Compound  Symmetry  Case  Theory  Remark  Result  measured
alpha-quartz SiO₂  -  biaxially strained by +1.5% in the (0001) plane  HSE06+D3(BJ)  -  calculated E_g 7.35 eV  unstrained SiO2 (α-quartz, P3121): band gap = 8.9 eV
InKOSe  No. 25  -  PBEsol  -  lattice parameter along the a axis 3.584 angstrom; lattice constant b 4.180 angstrom; c 6.824 angstrom; calculated density 4.044 g/cm³; mean nearest-neighbor separation 2.356 angstrom; smallest first-neighbour distance of indium 2.125 angstrom  -
ordered Hf₀.₅Zr₀.₅O₂  No. 166  external pressure of 4.5 GPa  SCAN  -  hole conductivity effective mass (directional harmonic mean) 0.704 mₑ  -
AlAuCo  No. 6  external pressure of 2.5 GPa  PBE  -  lattice parameter along the a axis 4.837 angstrom; lattice constant b 5.442 angstrom; c 6.562 angstrom; calculated density 10.95 g/cm³; mean nearest-neighbor separation 2.515 angstrom; average Au-site bond length (13 nearest neighbors) 2.763 angstrom  -
Fe2Cd3Ge  Fd-3m  -  PBE  -  formation energy 0.07 eV/atom  -
calomel (HgCl)  -  biaxially strained by +1% in the (100) plane  rev-vdW-DF2  -  E(ε) − E(0) 0.532 meV per atom; mean in-plane normal stress in the tension-positive convention 0.341 GPa  -
ordered Mg₀.₅Cd₀.₅Ga₂O₄  No. 216  biaxially strained by +1% in the (001) plane  GFN1-xTB (tight binding)  -  volume 11.6 Å^3/atom  -
PdCoFe₆  No. 38  -  PET-OMat-S (machine-learned potential)  -  lowest Γ-point phonon frequency excluding acoustic modes (imaginary reported as negative) 119.2 cm⁻¹  -
CuAu-I ordered InGaAs2  P-4m2  -  PBEsol  without LO-TO splitting  top zone-centre optical mode 240 cm⁻¹  -
SnTaGe2  P3m1  -  PET-OMAD-S (machine-learned potential)  -  bulk modulus K 55 GPa  -
TaSi₂C₃  No. 119  -  PET-OMat-S (machine-learned potential)  -  single-crystal elastic constant C44 55.72 GPa; ν_VRH 0.330; aggregate compressional wave velocity V_P 6.787 km s⁻¹; v_t (polycrystal) 3.422 km s⁻¹; Debye temperature from elastic constants 502.8 K  -
ordered Ga₀.₅Al₀.₅N  No. 156  biaxially strained by +0.75% in the (0001) plane  PBE  -  calculated lowest direct band-gap energy E_dir 2.650 eV  -
HfC  Fm-3m  on the lattice of NbC  PBE  -  bulk modulus K 363 GPa  unstrained HfC (Fm-3m): bulk modulus = 241 GPa (298 K)
ZrSiO₄  No. 4  -  TPSS  -  calculated E_g 2.54 eV  ZrSiO4 (I41/amd): band gap = 7.1 eV (estimate from synchrotron-excited luminescence spectra)
Zn₃CdMg₂O₆  No. 8  -1.5% uniaxial deformation along [001]  LDA  -  calculated lowest direct band-gap energy E_dir 1.128 eV  -
ordered Mg₀.₅Zn₀.₅O  No. 160  biaxially strained by +0.5% in the (0001) plane  HSE06@PBE  -  calculated E_g 3.33 eV  Mg0.5Zn0.5O (alloy): band gap = 4.5 eV (film, metastable solid solution)